Computed values

r²SCAN+U gives BaMoOF4 (Pbcm) a gap slope with pressure of -35.0 meV/GPa, a calculated gap slope with log volume of 1.50 eV, a calculated least direct gap slope with log volume of 1.50 eV, a log moment slope with log volume of 0.02 and a hydrostatic bulk modulus of 42.7 GPa. r²SCAN+rVV10 gives Sr₂GaSiP (P2₁/m) a gap slope with pressure of -42.0 meV/GPa, a calculated gap slope with log volume of 1.70 eV, a calculated least direct gap slope with log volume of 2.24 eV and a hydrostatic bulk modulus of 40.4 GPa. r²SCAN+rVV10 gives InSbSeS₂ (P2₁/m) a gap slope with pressure of -242 meV/GPa, a calculated gap slope with log volume of 4.65 eV, a calculated least direct gap slope with log volume of 4.04 eV and a hydrostatic bulk modulus of 19.3 GPa. r²SCAN gives Sr₂MnZrS₅ (Cmc2₁) a gap slope with pressure of -111 meV/GPa, a calculated gap slope with log volume of 4.70 eV, a calculated least direct gap slope with log volume of 3.84 eV, a log moment slope with log volume of 0.12 and a hydrostatic bulk modulus of 42.4 GPa. r²SCAN gives In11Sb3O24 (P1) a gap slope with pressure of 35.9 meV/GPa, a calculated gap slope with log volume of -6.26 eV, a calculated least direct gap slope with log volume of -5.75 eV and a hydrostatic bulk modulus of 174 GPa. r²SCAN+U predicts that MgNiAl₄O₈ (R3m) has a gap slope with pressure of 27.7 meV/GPa, a calculated gap slope with log volume of -5.77 eV, a calculated least direct gap slope with log volume of -5.72 eV, a log moment slope with log volume of 0.01 and a hydrostatic bulk modulus of 208 GPa. r²SCAN predicts that BaGa₂TeO₆ (C2/c) has a gap slope with pressure of 9.5 meV/GPa, a calculated gap slope with log volume of -0.53 eV, a calculated least direct gap slope with log volume of -0.90 eV and a hydrostatic bulk modulus of 55.8 GPa. r²SCAN gives LiBF₄ (P3₁21) a gap slope with pressure of 274 meV/GPa, a calculated gap slope with log volume of -2.94 eV, a calculated least direct gap slope with log volume of -2.72 eV and a hydrostatic bulk modulus of 10.8 GPa. r²SCAN+U gives K₄MnMo₃O₁₂ (P1̄) a gap slope with pressure of -112 meV/GPa, a calculated gap slope with log volume of 2.85 eV, a calculated least direct gap slope with log volume of 2.89 eV, a log moment slope with log volume of 0.02 and a hydrostatic bulk modulus of 25.5 GPa. r²SCAN+rVV10 gives RbAu₂P (Cmcm) a gap slope with pressure of -42.2 meV/GPa, a calculated gap slope with log volume of 1.06 eV, a calculated least direct gap slope with log volume of 0.61 eV and a hydrostatic bulk modulus of 25.1 GPa. Experiment gives MnTiO3 (R-3) a bulk modulus of 170 GPa. r²SCAN+U gives pyrophanite (MnTiO₃) a gap slope with pressure of -21.9 meV/GPa, a calculated gap slope with log volume of 3.80 eV, a calculated least direct gap slope with log volume of 3.71 eV, a log moment slope with log volume of 0.13 and a hydrostatic bulk modulus of 174 GPa. r²SCAN gives SrY₂PtO₅ (P4/mbm) a gap slope with pressure of 16.8 meV/GPa, a calculated gap slope with log volume of -2.46 eV, a calculated least direct gap slope with log volume of -2.48 eV and a hydrostatic bulk modulus of 147 GPa. r²SCAN+rVV10 predicts that CaLaAsTe (R3m) has a gap slope with pressure of -47.5 meV/GPa, a calculated gap slope with log volume of 2.50 eV, a calculated least direct gap slope with log volume of 2.00 eV and a hydrostatic bulk modulus of 52.6 GPa. r²SCAN+U+rVV10 predicts that Fe3(O2)4(PO4)2 (P-1) has a gap slope with pressure of -8.3 meV/GPa, a calculated gap slope with log volume of 0.12 eV, a calculated least direct gap slope with log volume of 0.21 eV, a log moment slope with log volume of 0.03 and a hydrostatic bulk modulus of 13.8 GPa. r²SCAN+rVV10 predicts that Sr₃CaSb₂S (Immm) has a gap slope with pressure of -30.0 meV/GPa, a calculated gap slope with log volume of 1.19 eV, a calculated least direct gap slope with log volume of 1.01 eV and a hydrostatic bulk modulus of 39.5 GPa. r²SCAN predicts that Ca₅Zr₃F₂₂ (P2₁2₁2) has a gap slope with pressure of 10.2 meV/GPa, a calculated gap slope with log volume of -0.92 eV, a calculated least direct gap slope with log volume of -0.88 eV and a hydrostatic bulk modulus of 90.6 GPa. r²SCAN gives CuAu-I GaAlAs₂ a gap slope with pressure of 44.1 meV/GPa, a calculated gap slope with log volume of -3.27 eV, a calculated least direct gap slope with log volume of -5.69 eV and a hydrostatic bulk modulus of 74.2 GPa. r²SCAN+rVV10 predicts that C₆H₉BrN₂O₆P₂ (P1̄) has a gap slope with pressure of -18.4 meV/GPa, a calculated gap slope with log volume of 0.33 eV, a calculated least direct gap slope with log volume of -0.48 eV and a hydrostatic bulk modulus of 17.8 GPa. r²SCAN predicts that InF2 (C2/c) has a gap slope with pressure of -186 meV/GPa, a calculated gap slope with log volume of 5.06 eV, a calculated least direct gap slope with log volume of 5.06 eV and a hydrostatic bulk modulus of 27.2 GPa. r²SCAN predicts that Sr₃Zr₂Nb₂O₁₂ (R3̄m) has a gap slope with pressure of 13.9 meV/GPa, a calculated gap slope with log volume of -2.51 eV, a calculated least direct gap slope with log volume of -2.51 eV and a hydrostatic bulk modulus of 180 GPa. r²SCAN+U gives Y₂CuFeO₆ (P2₁/c) a gap slope with pressure of 3.9 meV/GPa, a calculated gap slope with log volume of -0.73 eV, a calculated least direct gap slope with log volume of -0.76 eV, a log moment slope with log volume of 0.18 and a hydrostatic bulk modulus of 190 GPa. r²SCAN predicts that CaGa2O4 (Pbcm) has a gap slope with pressure of 24.5 meV/GPa, a calculated gap slope with log volume of -1.69 eV, a calculated least direct gap slope with log volume of -1.69 eV and a hydrostatic bulk modulus of 69.2 GPa. r²SCAN gives Ca₄Mg₄Fe₃H₂₂ (P4̄3m) a gap slope with pressure of 16.6 meV/GPa, a calculated gap slope with log volume of -1.09 eV, a calculated least direct gap slope with log volume of -1.09 eV and a hydrostatic bulk modulus of 65.9 GPa. r²SCAN+rVV10 predicts that C₁₂H₁₈Cu₄I₄N₄ (P1̄) has a gap slope with pressure of 111 meV/GPa, a calculated gap slope with log volume of -2.03 eV, a calculated least direct gap slope with log volume of -2.02 eV and a hydrostatic bulk modulus of 18.3 GPa.